Simulation summary

## Sc₄YN₅ [C2/m]
PET-MAD-S 1.6+D3(BJ) (machine-learned potential) results
cell volume per atom: 12 Å³ per atom

## Mg₄GeSiO₈ [P3m1], uniaxially strained by +0.8% along [0001]
rigid-ion Morse (force field) results
cell volume per atom: 11 Å³ per atom

## ScYAl₂O₆ [P-3m1], (11-20) in-plane biaxial strain of -0.8%
DFT-PBEsol results
cell volume per atom: 11 Å³ per atom

## PbTiO₂Te [P4/mmm]
DFT (r2SCAN) results
cell volume per atom: 19 Å³ per atom

## RuNiGeSi [Pmn21], -1% uniaxial strain along [100]
MACE-MPA-0 (machine-learned potential) results
cell volume per atom: 14 Å³ per atom

## Bi2O3 [R-3c]
DFT-PBE results
cell volume per atom: 17 Å³ per atom
experiment: Bi2O3 (P-421c): volume = 16.91 Å³/atom (diffraction)

## vacancy-ordered double perovskite K₂SnBr₆ [Fm-3m], (110) in-plane biaxial strain of -1.5%
PET-MAD-S 1.6 (machine-learned potential) results
cell volume per atom: 32 Å³ per atom

## cubic perovskite SrNbO3 [Pm-3m]
DFT-PBE results
cell volume per atom: 13 Å³ per atom
experiment: SrNbO3 (Pnma): volume = 13.07 Å³/atom (diffraction)

## Sr₂TiNbO₆ [P4/mmm], (001) in-plane biaxial strain of -3%
PET-OMat-S (machine-learned potential) results
cell volume per atom: 12 Å³ per atom

## MnZn₃ [Pm-3m]
DFT-PBE results
remark: not the ground state
cell volume per atom: 14 Å³ per atom
experiment: volume = 14.38 Å³/atom (diffraction)

## WReS₄ [P-6m2]
rev-vdW-DF2 results
cell volume per atom: 18 Å³ per atom

## marcasite-type RuSb2 [Pnnm]
DFT-PBE results
cell volume per atom: 22 Å³ per atom
experiment: volume = 21.05 Å³/atom (diffraction)

## Ti₃IrSi₄ [Pm]
DFT-PBEsol results
cell volume per atom: 14 Å³ per atom

## Sc₂Sb₂SeTe₅ [Cm]
DFT (LDA) results
cell volume per atom: 28 Å³ per atom

## Li4AlGa3O8 [P1], +2.4% biaxial strain in the (001) plane
DFT (r2SCAN) results
cell volume per atom: 11 Å³ per atom

## GeSiO₄ [C2], under 12 GPa
PET-OMat-S (machine-learned potential) results
cell volume per atom: 12 Å³ per atom

## TiCo [Pm-3m], under 12 GPa
DFT (r2SCAN) results
cell volume per atom: 13 Å³ per atom

## CdZn₅S₅Se [P3m1], (11-20) in-plane biaxial strain of -1%
DFT-PBE results
cell volume per atom: 21 Å³ per atom

## MgO [Fm-3m], -2.4% uniaxial strain along [111]
DFT (LDA) results
cell volume per atom: 9 Å³ per atom
experiment: unstrained MgO (Fm-3m): volume = 9.34 Å³/atom (diffraction)

## MgAl₂O₄ [Imma]
r2SCAN+D4 results
cell volume per atom: 9 Å³ per atom
experiment: MgAl2O4 (Fd-3m): volume = 9.87 Å³/atom (diffraction)

## Ba₂ZrPbO₆ [P4/mmm]
WC results
cell volume per atom: 15 Å³ per atom

## In3GaSe4 [P3m1], +1% biaxial strain in the (0001) plane
PET-OMAD-S+D3(BJ) (machine-learned potential) results
cell volume per atom: 27 Å³ per atom

## MoPtSi [F-43m]
DFT (r2SCAN) results
cell volume per atom: 17 Å³ per atom

## SiO₂ [I4₁/amd], under 9 GPa
CHGNet 0.3.0 (machine-learned potential) results
cell volume per atom: 8 Å³ per atom
experiment: SiO2 (P3121) at ambient pressure: volume = 12.58 Å³/atom (diffraction)

## Si₇C [Amm2]
Tersoff (force field) results
cell volume per atom: 17 Å³ per atom

## GeSiN₂O [Cc]
SevenNet-l3i5 (machine-learned potential) results
cell volume per atom: 13 Å³ per atom

## InAlZnO4 [R3m]
DFT-PBE results
cell volume per atom: 12 Å³ per atom

## Bi2Cr2Al2O9 [Pbam]
PBE+U results
cell volume per atom: 13 Å³ per atom

## ZnHfP2 [R3m], at 4 GPa
DFT-PBEsol results
cell volume per atom: 21 Å³ per atom

## thortveitite-type Lu₂Si₂O₇
DFT-PBEsol results
cell volume per atom: 13 Å³ per atom
experiment: volume = 12.51 Å³/atom (293 K, diffraction)

## BaSrZr₂O₆ [Cmmm]
DFT-PBE results
cell volume per atom: 15 Å³ per atom

## Al3N2P [Amm2]
r2SCAN+D3(BJ) results
cell volume per atom: 18 Å³ per atom